Computed values

PBEsol predicts that Ti2VAu in P4/mmm has a softest optical mode frequency at q = 0 (negative if unstable) of 131.8 cm^-1, a phonon-induced electrical resistivity parallel to the basal plane at 300 K of 23.50 μΩ·cm, a c-axis electron-phonon resistivity at 300 K of 34.00 μΩ·cm, a λ_e-ph of 0.554 and an electron mean free path at 300 K of 3.360 nm. LDA predicts that CaHgBr2 in R-3m (remark: without LO-TO splitting) has a highest phonon wavenumber at q = 0 (without LO–TO splitting) of 258 cm^-1. MACE-MPA-0 (machine-learned potential) predicts that TaMo3Ru4Au4 in Imm2 has a maximum zone-centre vibrational frequency of the computational cell of 175.8 cm^-1. r2SCAN+SOC predicts that RhPtAl2 in Fm-3m has an average DOS within approximately ±0.2 eV of the Fermi level of 0.623 states/eV per atom, an average Fermi velocity of 4.829 10⁵ m/s and an energy per atom referenced to the I4/mmm structure of 30.28 meV atom⁻¹. As measured, Cd (P63/mmc) has a volume of 21.59 Å³/atom (diffraction). r2SCAN+SOC gives hcp Cd an average volume per atom of 22.0 Å^3/atom. PET-MAD-S 1.6 (machine-learned potential) gives GaB4As4Sb in Imm2 (remark: without LO-TO splitting) a highest phonon wavenumber at q = 0 (without LO–TO splitting) of 682 cm^-1. r2SCAN gives Y4CNS2 in P2/m a λ_e-ph of 0.277 and an electron mean free path at 300 K of 10.96 nm. PET-OMAD-S (machine-learned potential) gives MoRh2Zn in I4/mmm a softest optical mode frequency at q = 0 (negative if unstable) of 137.9 cm^-1. LDA predicts that LaNiPdAs2 in I-4m2 (+1% biaxial strain in the (110) plane) has an average DOS within approximately ±0.2 eV of the Fermi level of 0.403 states/eV per atom. PBEsol gives Sc2InAlN4 in Pm (+1.5% biaxial strain in the (010) plane, other dimensions held) a total energy per atom referenced to zero strain of 5.532 meV atom⁻¹ and an average in-plane stress (tensile positive) of 4.603 GPa. r2SCAN gives K2CdSiTe4 in I-42m (+3.6% shear strain between [110] and [001]) a static dielectric constant of 9.6. As measured, La2S3 (Pnma) has a volume of 25.78 Å³/atom (diffraction). PET-MAD-S 1.6 (machine-learned potential) predicts that La2S3 in P-3m1 has an average volume per atom of 27.0 Å^3/atom. PET-OMat-S+D3(BJ) (machine-learned potential) gives CsRbIn2Br6 in Cm a Voigt–Reuss–Hill shear modulus of 3.30 GPa, a modulus of elasticity (Hill average) of 8.68 GPa, a maximum zone-centre vibrational frequency of the computational cell of 222.9 cm^-1, a CsInBr3–RbInBr3 mixing energy (Imm2 endmembers as reference) of 0.804 meV atom⁻¹, a Poisson's ratio (Hill) of 0.317 and a longitudinal wave speed c_L in a polycrystal of 1.827 km s⁻¹. r2SCAN predicts that wurtzite CdSe in P6_3mc (remark: without LO-TO splitting) has a highest phonon wavenumber at q = 0 (without LO–TO splitting) of 184 cm^-1. PBEsol gives Ca4IrRhAg2N2 in I4/mmm an average DOS within approximately ±0.4 eV of the Fermi level of 0.387 states/eV per atom, a Voigt–Reuss–Hill shear modulus of 45.00 GPa, a modulus of elasticity (Hill average) of 114.8 GPa, a maximum zone-centre vibrational frequency of the computational cell of 885.1 cm^-1, a Ca2RhAgN–Ca2IrAgN mixing energy (P4/mmm endmembers as reference) of -2.030 meV atom⁻¹ and a Poisson's ratio (Hill) of 0.276. HSE06 gives CuScSn in P6_3mc an average DOS within approximately ±0.2 eV of the Fermi level of 0.133 states/eV per atom.